{"formula": "Ca-Ag-Au-Ga compound Ca₆AgAuGa₄", "sg": "I4/mmm, #139", "xc": "HSEsol", "density of states N(E) averaged over approximately EF ± 0.4 eV [states/eV per atom]": 0.414}
{"formula": "Cu₃AsS₄", "sg": "I4̄2m, #121", "case": "uniaxial [100] strain of +3%", "xc": "HSE03", "volume per atom [Å³ per atom]": 18.6, "expt.": "unstrained Cu3AsS4 (Pmn21): volume 18.37 Å³/atom (diffraction)"}
{"formula": "In₃Al₅P₆As₂", "sg": "R3m, #160", "xc": "r²SCAN", "heat of formation [eV/atom]": -0.55}
{"formula": "BaCu₂SiS₄", "sg": "I4̄2m, #121", "case": "using the SrCu₂SiS₄ cell parameters", "xc": "r²SCAN", "static dielectric constant κ": 9.6}